## (111)-oriented L12 Ni$_{3}$Pt surface, 8.4 Å slab
PBE results
average nearest-neighbour interatomic distance: 2.543 Å
geometric slab thickness excluding atomic radii: 6.344 Å
shortest interatomic distance: 2.526 Å

## ordered Sn$_{0.05}$Ge$_{0.05}$Si$_{0.9}$ (space group Cm)
MACE-MPA-0 (machine-learned potential) results
volume: 21.3 Å³/atom

## (10-10)-oriented Sn$_{3}$SeTe$_{2}$ surface (space group P-3m1), 11.3 Å slab
r2SCAN results
E$_{vac}$ − E$_{CBM}$: 4.21 eV

## chalcopyrite CuAlS$_{2}$, Br$_{S}$, 1 in every 16 substituted
PBE results
remark: doubtful
total magnetization of the cell: 0.093 μ_B
maximum local spin moment: 0.004 μ_B

## AlCu (space group Pmmn), (001) surface, 10.3 Å film
PBE+D3(BJ) results
density of electronic states g(E) within roughly 0.2 eV on either side of the Fermi level: 0.358 states/eV per atom

## NiZnAl2 (space group P21/m)
MACE-MPA-0 (machine-learned potential) results
isotropic shear modulus μ (Hill approximation): 46.26 GPa
modulus of elasticity (Hill average): 119.5 GPa

## ordered NaCl$_{0.6}$I$_{0.4}$ (space group C2/m)
PET-OMat-S (machine-learned potential) results
volume: 27.9 Å³/atom

## (11-20)-oriented CaPbS$_{2}$ surface (space group R-3m), 8.1 Å slab
LDA results
ionization potential: 4.67 eV

## CsRbHfF$_{6}$ (space group P3m1)
PBE results
heat of formation: -3.47 eV atom⁻¹

## Ta2O5 (space group Pmmn), (010) surface, 19.7 Å film
LDA results
calculated smallest valence-to-conduction band gap at the same k-point: 1.796 eV
experiment: bulk Ta2O5 (Amm2): band gap = 4.0 eV (powder, diffuse reflectance)

## ordered In$_{0.5}$Ga$_{0.5}$S, 2D form
PBEsol results
remark: doubtful
E$_{vac}$ − E$_{CBM}$: 4.55 eV

## OsSb$_{2}$, (100) surface slab, approx. thickness 9 Å, Bi instead of the outermost Sb
r2SCAN results
density of electronic states g(E) within roughly 0.2 eV on either side of the Fermi level: 0.608 states/eV per atom